GGA-PBEsol run on CaAgP in P-62m finished: lattice parameter a = 6.930 Å, c = 4.145 Å; vs experiment: a = 7.043, c = 4.161 Å (hexagonal ordered-Fe2P type, 300 K, powder XRD)
DFT-LDA run on TiSiO4 in Cmmm, Ga substituting for Ti, 1 in 4 finished: lattice parameter a = 6.177 Å, cell length b = 6.240 Å, c = 2.769 Å, mean dopant-site bond length (CN = 6) = 1.952 Å, relative change in volume per atom = -0.322 %
GGA-PBEsol run on SbInSe₂Te, nanosheet finished: lattice parameter a = 4.044 Å, average nearest-neighbor distance = 2.829 Å, thickness t measured between outermost atomic centres = 6.673 Å, mean In–neighbor distance (6 nearest neighbors) = 2.806 Å
GGA-PBEsol run on wurtzite GaP, Ge dopant on a Ga site (GeGa), 1/18 substitution finished: lattice parameter a = 3.843 Å, c = 6.299 Å, mean dopant-site bond length (CN = 4) = 2.380 Å, relative change in volume per atom = 0.268 %
r²SCAN run on monoclinic HfWO₅ in Pm, no. 6, N dopant on an O site (NO) (site 4 of 5), doped with 2.86% nitrogen (remark: doubtful: the cells may differ in a second way, such as a distortion that only some of them made, so their differences needn't come from the stated change) finished: lattice parameter a = 3.873 Å, cell length b = 3.875 Å, c = 6.533 Å, mean dopant-site bond length (CN = 3) = 2.069 Å, relative change in volume per atom = 2.055 %
GGA-PBEsol run on monoclinic RuVO₄ in P2₁/c, no. 14 finished: lattice parameter a = 4.786 Å, cell length b = 4.768 Å, c = 4.778 Å, crystallographic density Dx = 6.580 g/cm^3, average nearest-neighbor distance = 1.929 Å, lattice angle β of the conventional cell = 90.47 deg
DFT-LDA run on cubic C in Fd3̄m, no. 227, B at a substitutional site (BC), 1/54 substitution finished: lattice parameter a = 3.545 Å, mean dopant-site bond length (CN = 4) = 1.574 Å, relative change in volume per atom = 0.548 %
GGA-PBE run on tetragonal Li₂MnCoAs₂ in P4̄m2, no. 115 (remark: doubtful) finished: lattice parameter a = 3.808 Å, c = 6.227 Å, crystallographic density Dx = 5.106 g/cm^3, average nearest-neighbor distance = 2.493 Å, minimum atomic pair distance r_min = 2.395 Å
GGA-PBEsol run on tetragonal PtCuAl₄ in I422, no. 97 finished: lattice parameter a = 6.097 Å, c = 4.946 Å, crystallographic density Dx = 6.621 g/cm^3, average nearest-neighbor distance = 2.566 Å, minimum atomic pair distance r_min = 2.473 Å
GGA-PBEsol run on orthorhombic AlH₃ in Pnnm, no. 58 finished: lattice parameter a = 5.412 Å, cell length b = 7.331 Å, c = 5.735 Å, crystallographic density Dx = 1.314 g/cm^3, average nearest-neighbor distance = 1.712 Å, minimum atomic pair distance r_min = 1.690 Å; vs experiment: a = 5.381, b = 7.356, c = 5.775 Å (293 K, diffraction, on the paper's own axes); AlH3 (R-3c): density = 1.48 g/cm³
r²SCAN run on rhombohedral YAlO₃ in R32, no. 155, Hf dopant on an Y site (HfY), 1/8 substitution finished: lattice parameter a = 5.332 Å, c = 13.70 Å, mean dopant-site bond length (CN = 6) = 2.139 Å, relative change in volume per atom = -1.033 %
GGA-PBE run on rhombohedral ordered Mg₀.₄Zn₀.₆O in R3m, no. 160, F dopant on an O site (FO) (site 4 of 5), 1/15 substitution finished: lattice parameter a = 3.291 Å, c = 40.08 Å, mean dopant-site bond length (CN = 4) = 2.217 Å, relative change in volume per atom = 2.074 %